We ran DFT-HSE06 on the V(S)[0] defect in a sheet of WSSe (simulation box of 36 atoms) and found that its computed maximum bandgap in the neighbourhood of the Fermi energy is 1.770 eV and its computed highest occupied to lowest unoccupied eigenvalue gap is 1.770 eV.
When Mg2GeSiN4 (space group Pc, No. 7) is calculated with HSEsol, the computed maximum bandgap in the neighbourhood of the Fermi energy is 4.580 eV and the computed highest occupied to lowest unoccupied eigenvalue gap is 4.580 eV.
When the Al(Sc)[0] defect (site 3 of 3) in scandium aluminum nitride Sc5Al2N7 (space group C2/m, No. 12) (simulation box of 42 atoms) is calculated with DFT-HSE06, the computed maximum bandgap in the neighbourhood of the Fermi energy is 1.593 eV and the computed highest occupied to lowest unoccupied eigenvalue gap is 1.593 eV.
In experiments on undoped SiO2 (hexagonal, P3121), the band gap is 8.9 eV (direct). When the V(O)[0] defect in alpha-cristobalite SiO2 (simulation box of 24 atoms) is calculated with DFT-PBE, the computed maximum bandgap in the neighbourhood of the Fermi energy is 5.551 eV and the computed highest occupied to lowest unoccupied eigenvalue gap is 5.551 eV.
In the lab, Mo2Se3Te (alloy, P63/mmc) shows an optical gap of 1.42 eV (1 layer, photoluminescence peak). When a neutral Se interstitial in Mo2Se3Te (space group Pmn21) (24-atom cell) is calculated with DFT-HSE06 (remark: doubtful: the cells may differ in a second way, such as a distortion that only some of them made, so their differences needn't come from the stated change), the computed maximum bandgap in the neighbourhood of the Fermi energy is 0.676 eV and the computed highest occupied to lowest unoccupied eigenvalue gap is 0.676 eV.
We ran DFT-r2SCAN on the Ba(La) defect in KLaSiS4 (space group P21/m, No. 11) (1 of 4 replaced) and found that its computed maximum bandgap in the neighbourhood of the Fermi energy is 2.874 eV and its computed highest occupied to lowest unoccupied eigenvalue gap is 0.000 eV.
When GeSi5N8 (space group I-4, No. 82) is calculated with DFT-HSE06, the computed maximum bandgap in the neighbourhood of the Fermi energy is 5.211 eV and the computed highest occupied to lowest unoccupied eigenvalue gap is 5.211 eV.
As measured, Si3N4 (amorphous) has a band gap of 5.0 eV (stoichiometric). We ran PBEsol+D3(BJ) on willemite-II Si3N4 and found that its computed maximum bandgap in the neighbourhood of the Fermi energy is 3.798 eV and its computed highest occupied to lowest unoccupied eigenvalue gap is 3.798 eV.
When undoped BN (P-6m2) is measured, the optical gap is 6.04 eV (deep-UV cryogenic micro-photoluminescence of the exciton). When the V(B)[0] defect (site 2 of 2) in BN (space group P-6m2, No. 187) (simulation box of 36 atoms) is calculated with DFT-r2SCAN, the computed maximum bandgap in the neighbourhood of the Fermi energy is 2.331 eV and the computed highest occupied to lowest unoccupied eigenvalue gap is 0.000 eV.
When the Ag(Mg) defect (site 2 of 2) in magnesium mercury zinc telluride Mg2HgZn2Te5 (space group Cm, No. 8) (1 of 6 replaced) is calculated with DFT (LDA), the computed maximum bandgap in the neighbourhood of the Fermi energy is 0.323 eV and the computed highest occupied to lowest unoccupied eigenvalue gap is 0.000 eV.
Measurements on MgZn2O3 (alloy, P63mc) find a band gap of 3.99 eV (film, optical transmission). When the Ni(Zn) defect (site 1 of 2) in magnesium zinc oxide MgZn2O3 (space group P3m1, No. 156) (doped with 12.5% nickel) is calculated with PBEsol0 (remark: doubtful: the moment doesn't fit the electron count, so bands are partly filled on this k-mesh), the computed maximum bandgap in the neighbourhood of the Fermi energy is 2.102 eV, the computed highest occupied to lowest unoccupied eigenvalue gap is 0.000 eV, the net spin magnetization integrated over the cell is 2.25 μB and the largest local magnetic moment (spin contribution) is 1.736 μB.
We ran TPSS on the aluminum tantalum oxide AlTaO4 (space group Pbcn, No. 60) and found that its computed maximum bandgap in the neighbourhood of the Fermi energy is 3.467 eV and its computed highest occupied to lowest unoccupied eigenvalue gap is 3.467 eV.
We ran HSE06@PBE on the V(Ga)[0] defect (next to 1 Ga, 2 S and 1 Se) in a sheet of Ga2SeS (simulation box of 36 atoms) and found that its computed maximum bandgap in the neighbourhood of the Fermi energy is 2.304 eV, its computed highest occupied to lowest unoccupied eigenvalue gap is 0.349 eV, its net spin magnetization integrated over the cell is 1 μB and its largest local magnetic moment (spin contribution) is 0.171 μB.
We ran HSE06+D3(BJ)-ATM on the Vac(O)[0] defect (site 7 of 8) in aluminum tantalum vanadium oxide Al2TaVO8 (space group Cm, No. 8) (simulation box of 36 atoms) (remark: doubtful) and found that its computed maximum bandgap in the neighbourhood of the Fermi energy is 1.349 eV.
We ran HSEsol on Al4P3As (space group R3m, No. 160) and found that its computed maximum bandgap in the neighbourhood of the Fermi energy is 1.952 eV and its computed highest occupied to lowest unoccupied eigenvalue gap is 1.952 eV.
We ran DFT-PBEsol on the Ge(Si) defect (site 3 of 4) in SnSi4C5 (space group P3m1, No. 156) (1 of 12 replaced) and found that its computed maximum bandgap in the neighbourhood of the Fermi energy is 0.809 eV and its computed highest occupied to lowest unoccupied eigenvalue gap is 0.809 eV.
When a neutral Sb vacancy (site 2 of 2) in SbNiO3 (space group R3) (40-atom cell) is calculated with RPBE, the computed maximum bandgap in the neighbourhood of the Fermi energy is 0.795 eV and the computed highest occupied to lowest unoccupied eigenvalue gap is 0.000 eV.
When the V(Se)[0] defect (next to 2 Bi and 1 Sc) in a sheet of ScBiSSeTe (simulation box of 20 atoms) is calculated with DFT-HSE06, the computed maximum bandgap in the neighbourhood of the Fermi energy is 0.622 eV and the computed highest occupied to lowest unoccupied eigenvalue gap is 0.622 eV.
We ran WC on the F(O) defect (6-fold site) in tetragonal BaPbO3 (space group I4/mcm, No. 140) (doped with 16.7% fluorine) (remark: doubtful) and found that its computed maximum bandgap in the neighbourhood of the Fermi energy is 0.315 eV.
When the Ag(Si) defect (site 1 of 3) in SnSi3O8 (space group Pmmm, No. 47) (1 of 9 replaced) is calculated with DFT-PBEsol, the computed maximum bandgap in the neighbourhood of the Fermi energy is 1.343 eV and the computed highest occupied to lowest unoccupied eigenvalue gap is 0.000 eV.
When Ga2AlP2As (space group P3m1, No. 156) is calculated with PBE+D3(BJ), the computed maximum bandgap in the neighbourhood of the Fermi energy is 1.511 eV and the computed highest occupied to lowest unoccupied eigenvalue gap is 1.511 eV.
When SnGe2Si3N8 (space group Pm, No. 6) is calculated with HSEsol, the computed maximum bandgap in the neighbourhood of the Fermi energy is 4.017 eV and the computed highest occupied to lowest unoccupied eigenvalue gap is 4.017 eV.
When a neutral Ge-on-Sn antisite in Sn2GeSiO8 (space group C2/m) (36-atom cell) is calculated with HSE06@PBE, the computed maximum bandgap in the neighbourhood of the Fermi energy is 3.186 eV and the computed highest occupied to lowest unoccupied eigenvalue gap is 3.186 eV.
We ran DFT-HSE06 on an atomically thin sheet of molybdenum selenide MoSe2 and found that its computed maximum bandgap in the neighbourhood of the Fermi energy is 1.872 eV and its computed highest occupied to lowest unoccupied eigenvalue gap is 1.872 eV.
We ran PBE+D3(BJ) on Hf2ZrS2Se4 (space group Cm) and found that its computed maximum bandgap in the neighbourhood of the Fermi energy is 0.381 eV and its computed highest occupied to lowest unoccupied eigenvalue gap is 0.381 eV.
We ran PBE+D3 on Hg substituting for Cd (site 3 of 3) in Mg3Cd5Te8 (space group Amm2) (1 in 10) and found that its computed maximum bandgap in the neighbourhood of the Fermi energy is 0.866 eV and its computed highest occupied to lowest unoccupied eigenvalue gap is 0.866 eV.
Experiment gives HfS2 (P-3m1) a band gap of 2.0 eV (1T layered). When 1T-HfS2 (space group P-3m1) is calculated with SCAN, the computed maximum bandgap in the neighbourhood of the Fermi energy is 1.317 eV and the computed highest occupied to lowest unoccupied eigenvalue gap is 1.317 eV.
We ran HSE06@PBE on a neutral F vacancy in Tl2SiF6 (space group Fm-3m) (36-atom cell) and found that its computed maximum bandgap in the neighbourhood of the Fermi energy is 4.217 eV, its computed highest occupied to lowest unoccupied eigenvalue gap is 0.850 eV, its net spin magnetization integrated over the cell is 1 μB and its largest local magnetic moment (spin contribution) is 0.129 μB.
We ran PBE+D3(BJ) on Sb2Se2Te (space group R3m) (under -1% of biaxial strain in the (0001) plane) and found that its computed maximum bandgap in the neighbourhood of the Fermi energy is 0.312 eV and its computed highest occupied to lowest unoccupied eigenvalue gap is 0.312 eV.
In experiments on H2CdO2 (P-3m1), the band gap is 4.45 eV (nanostructure, 40 nm, optical absorption). We ran HSE06@PBE on H2CdO2 (space group P-3m1) (under +1% of biaxial strain in the (0001) plane (on the ordered crystal's own axes)) and found that its computed maximum bandgap in the neighbourhood of the Fermi energy is 3.172 eV and its computed highest occupied to lowest unoccupied eigenvalue gap is 3.172 eV.
Experiment gives CuCrS2 (R3m) a band gap of 0.83 eV (nanostructure, UV-vis-NIR absorption). When CuCrS2 (space group R3m) (under +3% of biaxial strain in the (0001) plane) is calculated with DFT-r2SCAN, the computed maximum bandgap in the neighbourhood of the Fermi energy is 0.454 eV and the computed highest occupied to lowest unoccupied eigenvalue gap is 0.454 eV.
When In4Ga12Te4SbSe11 (space group P3m1, No. 156) is calculated with r²SCAN+D4 (remark: doubtful: the moment doesn't fit the electron count, so bands are partly filled on this k-mesh), the computed maximum bandgap in the neighbourhood of the Fermi energy is 0.350 eV and the computed highest occupied to lowest unoccupied eigenvalue gap is 0.000 eV.